First-principles data

NaLiS2 (P63/mmc) / DFT-LDA (remark: doubtful) / static dielectric constant: 8.4
Mg2ZnO3 (P-3m1), -1.5% uniaxial strain along [0001], other dimensions held / r2SCAN meta-GGA / static dielectric constant: 12.7
diamond (carbon), -1.5% (001) biaxial strain, out-of-plane dimension fixed / r2SCAN meta-GGA / static dielectric constant: 5.7; vs expt.: unstrained C (diamond, Fd-3m): static permittivity = 5.5
MgSiN<sub>2</sub> (magnesium silicon nitride) (R3m, #160) / DFT (PBEsol) / static dielectric constant: 9.4; vs expt.: MgSiN2 (Pna21): static permittivity = 10 (powder)
InGaS2 (P-3m1), -1.5% biaxial strain in the (0001) plane / PBE+D3(BJ) / static dielectric constant: 9.3
PdPtCl4 (Pc) / DFT (PBEsol) (remark: doubtful) / static dielectric constant: 6.8
Ba2HfZrO6 (P4/mmm), -0.8% biaxial strain in the (110) plane / DFT (PBEsol) / static dielectric constant: 51.1
HfO<sub>2</sub> (hafnium oxide) (P4<sub>2</sub>/nmc, #137) / DFT (PBEsol) (remark: doubtful) / static dielectric constant: 61.5; vs expt.: HfO2 (phase not stated): static permittivity = 21 (approximate value)